Calculations on ordered Na0.8Li0.2F (Immm) with r2SCAN yield a ρ of 2.84 g/cm^3, an E_compound − E_competing phases of 31 meV/atom and a crystal binding energy relative to isolated atoms of 3.99 eV per atom.
Calculations on BeNiS2 (P-4m2) with r²SCAN+rVV10 yield a magnetic moment of 0.00 μB/atom.
Calculations on MgW2O6 (P42/mnm) with r2SCAN yield a shear elastic modulus of 114 GPa and a Young's modulus E of 289 GPa.
Calculations on Mg2Th (Fd-3m) with PBEsol yield an Allen–Dynes logarithmic average frequency of 7.0 meV, an intrinsic London penetration depth of 67 nm, a clean-limit coherence length of 260 nm, a relative width of the superconducting gap distribution on the Fermi surface of 51 % and a twice the first moment of the Eliashberg function α²F(ω) of 73 meV².
Calculations on PtRuSb2Zr2 (I-42d) with r²SCAN with spin-orbit coupling yield a r²SCAN spin-splitting energy ΔE at the VBM of 0.000 meV, a valence-band-edge Rashba constant calculated with r²SCAN of 0.05 eV Å, a CB-edge spin splitting Δc from r2SCAN of 1 meV and a valley splitting Δv of the valence band edge at the r²SCAN level of 0.000 meV.
With HSE06, we obtain for GaLiP2Zn (P-4m2) a theoretical band-gap energy of 1.69 eV.
With r2SCAN, we obtain for B3C3Y (R-3c) a volume per atom of 11.4 Å^3/atom.
With diffusion Monte Carlo on cohesion (with LDA's fixed nodes), we obtain for cubic antiperovskite Ca3NSb a DMC cohesive energy of 3.80 eV per atom.
As measured, CdCsF3 (Pm-3m) has a shear modulus of 28.5 GPa (single crystal). Calculations on perovskite CdCsF3 with r2SCAN yield a shear elastic modulus of 28 GPa and a Young's modulus E of 75 GPa.
Calculations on Mn(AsF6)2 (I-42d) with r²SCAN+U yield a volume per atom of 14.3 Å^3/atom.
Calculations on Co3Al2Si (P-3m1) with PBE yield a magnetic moment of 0.22 μB/atom.
Calculations on Ga2InLuO6 (P-3m1) with HSE06 yield a formation enthalpy of -2.30 eV per atom.